DFT results

crystal  space group  case  experiment  theory  remark  highest zone-center phonon frequency [cm-1]
tetragonal BaTiO3  P4mm  -3% equibiaxial strain in (100)  unstrained BaTiO3 (tetragonal perovskite, P4mm): highest zone-centre phonon 520 cm⁻¹ (powder, 300 K, Raman spectroscopy)  GGA-PBEsol  without LO-TO splitting  518
Ga1 In1 S3  R3c  +3% equibiaxial strain in (0001)  -  r²SCAN  without LO-TO splitting  335
zincblende CdS  -  under uniaxial strain of +2% in the [111] direction, other dimensions fixed  CdS (F-43m): highest zone-centre phonon 246 cm⁻¹ (film, 4.1 nm, 100 K, in situ resonant Raman)  SevenNet-l3i5 (machine-learned potential)  without LO-TO splitting  208
ilmenite-type ZnSiO3  R-3  -  -  GGA-PBE  without LO-TO splitting  750
ordered Ta0.5Nb0.5C  P-6m2  +1.6% biaxial strain parallel to (0001), zero out-of-plane strain  -  LDA  without LO-TO splitting  699
Ge1 Se1  -  two-dimensional (2D) nanosheet, uniaxial ε = +4.8% along the shortest lattice translation  -  optB86b-vdW  without LO-TO splitting  235
Al1 Cl6 Na2 Tl1  P4/mmm  -  -  PET-MAD-S 1.6 (machine-learned potential)  without LO-TO splitting  586
S2 W1  P63/mmc  +3.6% equibiaxial strain in (0001)  unstrained S2 W1 (P63/mmc): highest zone-centre phonon 438.3 cm⁻¹ (powder, 300 K, infrared reflectance)  GFN1-xTB (tight binding)  without LO-TO splitting  427
ordered Mg0.25Zn0.75S  P3m1  -  -  MACE-MPA-0+D3(BJ) (machine-learned potential)  without LO-TO splitting  367
Pb2 Se3 Sn1  Immm  -  -  GGA-PBEsol  without LO-TO splitting  134
wurtzite CuCl  -  +1% equibiaxial strain in (0001)  unstrained CuCl (F-43m): highest zone-centre phonon 166 cm⁻¹ (4.2 K, inelastic neutron scattering)  GGA-PBE  without LO-TO splitting  241
Hf1 O4 Si1  I-4m2  -  Hf1 O4 Si1 (I41/amd): highest zone-centre phonon 1022 cm⁻¹ (powder, Raman spectroscopy)  LDA  without LO-TO splitting  822